Q: What does DFT (LDA) give for TiCo2Sn (space group P4/mmm) ((001)-plane biaxial strain: -1%)?
A: The total magnetic moment per atom is 0.30 μB per atom.
When unstrained TiCo2Sn (Heusler, L2_1, Fm-3m) is measured, the saturation moment per atom is 0.472 μB.

Q: What does SCAN+rVV10 give for CoN2 (space group Pnnm)?
A: The total magnetic moment per atom is 0.18 μB per atom.

Task: estimate the DFT-HSE06 result for Ba3Tb2O5Cl2 (space group I4/mmm) (+2.4% biaxial strain in the (110) plane, other dimensions held).
Answer: total magnetic moment per atom 1.00 μB per atom

Q: What does DFT-HSE06 give for R-phase bismuth ferrite (ε_biax = +2% in the (11-20) plane, all other strains zero)?
A: The total magnetic moment per atom is 0.00 μB per atom.
As measured, BiFeO3 (perovskite) has a saturation moment per atom of 0.01 μB (in a saturating field, 5 K, weak ferromagnetism of canted antiferromagnet, epitaxial film, SQUID magnetometry).

Task: estimate the DFT-r2SCAN result for V3Mn4Ga (space group R-3m) (remark: doubtful).
Answer: total magnetic moment per atom 0.62 μB per atom

Task: estimate the WC result for Rh2CoSb (space group I4/mmm).
Answer: total magnetic moment per atom 0.51 μB per atom
Measurements on Rh2CoSb (I4/mmm) find a saturation moment per atom of 0.65 μB (tetragonal D0_22 Heusler, single crystal, 2 K, magnetometry).

Task: estimate the DFT-HSE06 result for AgCr4MnSe8 (space group F-43m) (-1.6% biaxial strain in the (001) plane).
Answer: total magnetic moment per atom 1.14 μB per atom

Task: estimate the DFT-r2SCAN result for NpN (neptunium nitride) (space group P6_3/mmc).
Answer: total magnetic moment per atom 1.99 μB per atom
In the lab, NpN (NaCl type, Fm-3m) shows a saturation moment per atom of 0.7 μB (extrapolated to 0 K).

Q: What does DFT-PBEsol give for Pb2FeMoO6 (space group P4/mmm)?
A: The total magnetic moment per atom is 0.33 μB per atom.

Task: estimate the DFT-r2SCAN result for NiGeO3 (space group R-3).
Answer: total magnetic moment per atom 0.00 μB per atom

Q: What does SOGGA give for MnAlGe (manganese aluminum germanide) (space group Pmmn) (up-down-up-down spin configuration)?
A: The total magnetic moment per atom is 0.00 μB per atom.
In experiments on MnAlGe (Cu2Sb type, P4/nmm), the saturation moment per atom is 0.567 μB (spontaneous moment).

Q: What does DFT-r2SCAN give for UCo5Si3 (space group P4/mmm) (ε_biax = +2.25% in the (001) plane, all other strains zero) (remark: doubtful)?
A: The total magnetic moment per atom is 0.45 μB per atom.

Task: estimate the DFT (LDA) result for HfFe2 (space group Fd-3m).
Answer: total magnetic moment per atom 0.93 μB per atom
Experimentally, it has a saturation moment per atom of 0.973 μB (MgCu2 type).

Q: What does DFT-PBEsol give for Ti8CoZn3 (space group P4/mmm) (+3% [110]/[001] shear strain)?
A: The total magnetic moment per atom is 0.02 μB per atom.

Q: What does DFT-PBEsol give for CrFe2Te4 (space group C2/m)?
A: The total magnetic moment per atom is 0.36 μB per atom.

Task: estimate the DFT (LDA) result for Fe7Co2 (space group P-3m1).
Answer: total magnetic moment per atom 2.18 μB per atom